First-principles data

[PBEsol] LaO6Sc2Y in R3: calculated minimum direct band gap = 4.156 eV
[PBEsol] Hf2TiSnS8 in Cm, +1.5% biaxial strain in the (100) plane (remark: doubtful: the gap is so narrow that the bands may be crossed or inverted): calculated minimum direct band gap = 0.515 eV
[PBEsol] hafnium oxide in P4_2/mnm, on the lattice of RuO2: calculated minimum direct band gap = 4.536 eV [measured: unstrained HfO2 (monoclinic, P21/c): smallest direct gap = 5.61 eV (powder, 300 K, diffuse reflectance)]
[HSE06] CdMgO3Zn in P3m1, -0.5% biaxial strain in the (0001) plane: calculated minimum direct band gap = 1.284 eV
[PBEsol] Al2CaHfO6 in I-42m: calculated minimum direct band gap = 3.092 eV
[GW (G0W0@PBE)] zinc-blende GaAs in F-43m, -2.4% biaxial strain in the (001) plane, other dimensions held: calculated minimum direct band gap = 0.963 eV [measured: unstrained GaAs (F-43m): band gap = 1.42 eV (300 K, bulk)]
[PBEsol+D3(BJ)+SOC] ordered AlP0.25As0.5Sb0.25 in Cm, on the lattice of Ga4PAs2Sb: calculated minimum direct band gap = 0.802 eV
[HSEsol] ordered MgZr0.5Ti0.5O3 in Pmm2: calculated minimum direct band gap = 4.548 eV